Calculated properties

Compound; Space group; Method; Volume by the RPA [Å³ per atom]; lab value
AgHg2AlTe4; I-4; the RPA on the volume (on r2SCAN's orbitals); 32.49; -
boehmite (AlO(OH)); Cmc2_1; the RPA on the volume (on r2SCAN's orbitals); 8.24; volume 8.16 Å³/atom (diffraction)
LaFe2H6; P6/mmm; the RPA on the volume (on r2SCAN's orbitals); 8.57; -
KNaLaNbO5; P4/nmm; the RPA on the volume (on PBEsol's orbitals); 15.42; volume 15.55 Å³/atom (diffraction)
HfNbC2; R-3m; the RPA on the volume (on r2SCAN's orbitals); 11.70; -
Ba2ZnO3; Pnma; the RPA on the volume (on r2SCAN's orbitals); 17.10; Ba2ZnO3 (C2/c): volume 17.36 Å³/atom (diffraction)
Rb2LiAsO4; Cmc2_1; the RPA on the volume (on r2SCAN's orbitals); 16.47; volume 16.88 Å³/atom (diffraction)
FeTh2N3; Immm; the RPA on the volume (on r2SCAN's orbitals); 14.58; -
MgAl2SiN4; I-42m; the RPA on the volume (on r2SCAN's orbitals); 10.59; -
K2NaAlO3; C2/m; the RPA on the volume (on PBEsol's orbitals); 15.92; -
LiHgAsO4; I-4; the RPA on the volume (on r2SCAN's orbitals); 14.58; -
Na3Sc(BO3)2; P2_1/c; the RPA on the volume (on PBEsol's orbitals); 11.10; volume 11.13 Å³/atom (153 K, diffraction)
Ta2Be17; R-3m; the RPA on the volume (on r2SCAN's orbitals); 8.73; -
Y3AlO6; Cmc2_1; the RPA on the volume (on r2SCAN's orbitals); 12.98; -
SrYScTe4; P2/m; the RPA on the volume (on r2SCAN's orbitals); 33.91; -
Cu3TaTe4; P-43m; the RPA on the volume (on r2SCAN's orbitals); 26.08; -